Calculated properties

Measurements on Fe2O3 (haematite, R-3c) find a density of 5.2 g/cm³. Calculations on Fe2O3 in R-3c with PBEsol yield an a-axis length of 4.698 angstrom, a c lattice constant of 13.19 angstrom, a crystallographic density Dx of 6.312 g/cc, an average distance from each atom to its closest neighbor of 1.868 angstrom and a shortest nearest-neighbor distance of 1.868 angstrom. With optB86b-vdW, we obtain for ThTl₃(111) in Pm3̄m (11.0 Å thin film) (remark: doubtful) a near-Fermi-level density of states (DOS, window half-width ≈ 0.2 eV) of 0.453 states/eV per atom. Calculations on a neutral selenium vacancy (site 1 of 4) in GeSb₂Se₄ in R3m (28 atoms per supercell, pure elements as reference) with PET-MAD-S 1.6 (machine-learned potential) (remark: doubtful: it includes the strain energy of another functional's geometry) yield a formation energy E_f of 1.74 eV. Calculations on an isolated sheet of ZrSeTe in P3m1 (thickness of 2 layers) with vdW-DF-C09 yield a near-Fermi-level density of states (DOS, window half-width ≈ 0.2 eV) of 0.225 states/eV per atom. With PBE, we obtain for a neutral H interstitial in SiSn in P1 (32-atom cell, Si-rich) (remark: doubtful: it includes the strain energy of another functional's geometry) a formation energy E_f of 0.98 eV. Calculations on an isolated sheet of InGaSeTe in R3m (thickness of 3 layers) with HSE06@PBE (remark: doubtful) yield an electron affinity χ of 4.40 eV. Measurements on Ni3Fe (phase not stated) find a Debye temperature of 400 K (calorimetric, approximate value, specific heat). Calculations on awaruite (Ni₃Fe) with EAM (force field) yield an aggregate compressional wave velocity VP of 5.393 km/s, a speed of sound (shear waves, polycrystal) of 2.838 km/s and an elastic Debye temperature θD of 423.6 K. Calculations on the (100) surface of GeAs in I4mm (9.3 Å film) with PET-MAD-S 1.6 (machine-learned potential) yield a surface energy of 0.56 J/m2. With PBE, we obtain for a neutral titanium vacancy in rhombohedral BaTiO₃ ((0001) biaxial strain ε = +1.2%, 35-atom cell, relative to the pure elements) a formation energy E_f of 13.52 eV. With PET-OMat-S+D3(BJ) (machine-learned potential), we obtain for a chlorine substitutional on sulfur (site 3 of 3) in WMo₃S₃Se₅ in P3m1 (site fraction 1/9) a substitution energy of 0.56 eV. With PBEsol, we obtain for a (010) slab of ZrNi (slab thickness of about 10 Å) a near-Fermi-level density of states (DOS, window half-width ≈ 0.2 eV) of 0.944 states/eV per atom. Experiment gives SiO2 (P42/mnm) an optical gap of 8.75 eV (single crystal, 290 K, optical absorption threshold). With HSE06@PBE, we obtain for low quartz (SiO₂) a calculated minimum direct band gap of 7.998 eV. With r2SCAN, we obtain for a neutral copper vacancy in NiAs-type SnCu (supercell size: 32 atoms) a near-Fermi-level density of states (DOS, window half-width ≈ 0.4 eV) of 0.290 states/eV per atom. Experimentally, Si (Fd-3m) has a volume of 20.02 Å³/atom (298 K, diffraction). Calculations on beta-tin Si in I4₁/amd with CHGNet 0.3.0 (machine-learned potential) yield an average volume per atom of 15.3 Å^3/atom. With PBEsol, we obtain for a nitrogen substitutional on oxygen (site 4 of 4) in ZnSiO₃ in Imm2 (site fraction 1/18) a calculated largest Eg near the Fermi energy of 1.669 eV and a calculated energy gap between occupied and unoccupied states of 0.540 eV. Calculations on Mg₃ZnIn₂ in Amm2 with PET-MAD-S 1.6 (machine-learned potential) yield an E_mix (ref. MgIn and MgZn, both P6̄m2) of 0.292 meV/atom. Calculations on Hf₄CN₃ in Cmmm with r2SCAN yield a near-Fermi-level density of states (DOS, window half-width ≈ 0.4 eV) of 0.244 states/eV per atom. With HSE06, we obtain for Al2AsSb in P3m1 a calculated largest Eg near the Fermi energy of 1.127 eV and a calculated energy gap between occupied and unoccupied states of 1.127 eV. With r2SCAN, we obtain for InGaAl₂O₆ in R3 (remark: doubtful) a mh* (harmonic average over directions) of 1.922 m₀. With PBEsol, we obtain for a lead substitutional on indium (next to 6 In and 6 Nb) in TiNbInC in P6̄m2 (site fraction 1/8) an a-axis length of 3.115 angstrom, a c lattice constant of 14.31 angstrom, an average bond length at the dopant site (12 nearest neighbors) of 3.071 angstrom and an atomic volume change ΔΩ/Ω0 of 0.369 %. As measured, bulk PbS0.5Se0.5 (alloy, Fm-3m) has a band gap of 0.33 eV (300 K). Calculations on Pb₂SSe(112̄0) in R3m (8.4 Å thin film) with PBEsol yield a calculated minimum direct band gap of 1.157 eV. With PBE, we obtain for Ga7AlAs8 in Cm an a-axis length of 14.12 angstrom, a unit-cell edge length b of 8.151 angstrom, a c lattice constant of 7.058 angstrom and a lattice parameter β (conventional cell) of 109.5 deg. Calculations on a zinc substitutional on gallium in GaAlNP in Pmm2 (site fraction 1/8) with PBE yield a near-Fermi-level density of states (DOS, window half-width ≈ 0.4 eV) of 0.123 states/eV per atom. Calculations on ferroelectric orthorhombic ZrO₂(100) (10.5 Å thin film) with LDA yield an ionization potential of 7.73 eV. With PBEsol, we obtain for ScInN₂ in Pmmn a ⟨ε∞⟩ of 9.285 and a long-wavelength index of refraction (isotropic average) of 3.047. With PBE+D3(BJ), we obtain for an isolated sheet of Mo₂TeS₃ in Cm (1 ML) (remark: doubtful) an ionization potential of 5.03 eV. With PBE, we obtain for ZrHfO₄(100) in I4̄m2 (6.0 Å thin film) an electron affinity χ of 2.80 eV. With mBJ, we obtain for neutral interstitial zirconium in HfZr₃O₈ in Amm2 (supercell size: 24 atoms) a calculated largest Eg near the Fermi energy of 2.669 eV and a calculated energy gap between occupied and unoccupied states of 1.333 eV. With r2SCAN, we obtain for Mg3ZnCd2O6 in Pm (remark: doubtful) a mh* (harmonic average over directions) of 0.879 m₀. Calculations on a neutral copper vacancy (site 2 of 3) in AuCu₃Sn₄ in C2 (supercell size: 32 atoms) with LDA yield a near-Fermi-level density of states (DOS, window half-width ≈ 0.4 eV) of 0.338 states/eV per atom. In the lab, bulk MgSiO3 (enstatite, Pbca) shows a band gap of 8.8 eV (300 K, normal-incidence specular reflectance). Calculations on the (0001) surface plane of akimotoite (MgSiO₃) (13.7 Å thin film) with PBEsol yield a calculated band gap of 4.18 eV. Calculations on a substitutional iodine atom in Te in P3₁21 (site fraction 1/27) with PBE yield a calculated energy gap between occupied and unoccupied states of 0.000 eV.